As measured, NaLiTe (Pnma) has a volume of 25.07 Å³/atom (diffraction). At the HSEsol level, NaLiTe (P-62m, #189) shows a mean atomic volume of 24 A^3/atom.
At the r2SCAN level, Th2RuC2 (I4/mmm, #139) shows a mean atomic volume of 18 A^3/atom.